Within DFT-r2SCAN, BaMgCu2P2 [P-3m1] is found to have a mean atomic volume of 18.7 Å^3/atom.
Within Stillinger-Weber (force field), tetragonal ordered Cd0.5Hg0.5Te [P-4m2, No. 115] (under 8 GPa) is found to have a lowest ω_opt(Γ) (< 0 if imaginary) of 32.06 cm-1.
Within DFT-HSE06, cubic ordered Hg0.25Zn0.75S [P-43m, No. 215] is found to have a theoretical E_g^dir of 2.409 eV.
Within DFT-HSE06, tetragonal IrNiCu4 [P4/mmm, No. 123] is found to have a K_0 of 171 GPa.
Within PET-MAD-S 1.6 (machine-learned potential), rhombohedral SnZn3Se3Te [R3m, No. 160] is found to have a lowest ω_opt(Γ) (< 0 if imaginary) of -42.35 cm-1.
Within HISS+SOC, Mg4SnSb [P4/mmm] is found to have a theoretical energy band gap of 0.00 eV.
Within vdW-DF-C09, Pd2Ni [I4/mmm] is found to have a density of states within about 0.2 eV of the Fermi energy of 1.544 states/eV per atom, a mean carrier speed at the Fermi energy of 2.752 10⁵ m/s, a near-E_F spin polarization of -72.20 % and a largest local magnetic moment (spin contribution) of 0.869 Bohr magnetons.
Within PET-OMAD-S (machine-learned potential), orthorhombic Al3InPAsSb2 [Amm2, No. 38] is found to have a Debye temperature from elastic wave velocities of 289.7 K.
Within DFT-r2SCAN, Co2ZnSn [Fm-3m] (+2.4% biaxial strain in the (110) plane) is found to have a density of states within about 0.2 eV of the Fermi energy of 0.553 states/eV per atom, a mean carrier speed at the Fermi energy of 5.326 10⁵ m/s, a near-E_F spin polarization of -12.99 %, a largest local magnetic moment (spin contribution) of 0.815 Bohr magnetons, an energy difference ΔE with respect to the unstrained lattice of 12.83 meV atom⁻¹ and an average in-plane stress (tensile positive) of 6.008 GPa.
SrIrZn2 [R3m] was studied in DFT-PBEsol, where its Debye temperature from elastic wave velocities equals 215.9 K.
Within DFT-r2SCAN, tetragonal strontium orthogermanate (Sr2GeO4) [I4/mmm, No. 139] ((001) in-plane biaxial strain of +1.5%) is found to have a unit-cell edge length a of 3.898 Å, a lattice constant c of 12.26 Å, a density ρ of 5.562 g/cm³, a mean NN distance of 2.074 Å, a minimum first-shell coordination distance d_min of Ge of 1.884 Å and a maximum first-shell bond length around germanium of 1.949 Å.
monoclinic Ac4N2O3 [C2/m, No. 12] was studied in DFT-PBEsol, where its formation energy per atom equals -2.27 eV per atom.
Within DFT-HSE06, hexagonal ZrMoP [P-62m, No. 189] is found to have a formation energy per atom of -1.14 eV per atom.
Within r2SCAN+SOC, BaZnCd [C2/m] is found to have a mean atomic volume of 28.6 Å^3/atom.
rhombohedral AlGeSi6 [R3, No. 146] was studied in DFT-r2SCAN, where its theoretical energy band gap equals 0.00 eV.
Within DFT (LDA), trigonal SnPbSi2Te6 [P312, No. 149] is found to have a formation energy per atom of -0.13 eV per atom.
Within SOGGA, rhombohedral CuAlGe2O6 [R3, No. 146] (under 8 GPa) is found to have a theoretical E_g^dir of 0.332 eV.
tetragonal VTi2W3 [P4/mmm, No. 123] was studied in r2SCAN+SOC, where its theoretical energy band gap equals 0.00 eV.
monoclinic BaCaIn2AsP [C2/m, No. 12] was studied in MACE-MPA-0 (machine-learned potential), where its K_0 equals 32 GPa.
Within DFT-PBEsol, cubic Ba2SbO6 [Fm-3m, No. 225] (remark: without LO-TO splitting) is found to have a top zone-centre optical mode of 607 cm-1.
Within vdW-DF-cx, solid hydrogen peroxide (HO) [P41212, No. 92] (under 2 GPa) is found to have a mean atomic volume of 6.7 Å^3/atom. Measurements on HO (P41212) at ambient pressure find a volume of 8.24 Å³/atom (diffraction).
hexagonal Na3Ca3P2Sb [P-62m, No. 189] was studied in r2SCAN+D4, where its maximum zone-centre vibrational frequency of the computational cell equals 250.6 cm-1.
orthorhombic Cu2HgGeSe2Te2 [Fmm2, No. 42] ((010) biaxial strain, ε_∥ = +1.6%, ε_⊥ = 0) was studied in DFT (LDA), where its density of states within about 0.2 eV of the Fermi energy equals 0.127 states/eV per atom, its energy difference ΔE with respect to the unstrained lattice equals 5.523 meV atom⁻¹ and its average in-plane stress (tensile positive) equals 2.120 GPa.
Within DFT-r2SCAN, orthorhombic PtPd3 [Cmmm, No. 65] is found to have a ρ(300 K) of 11.0 μΩ·cm.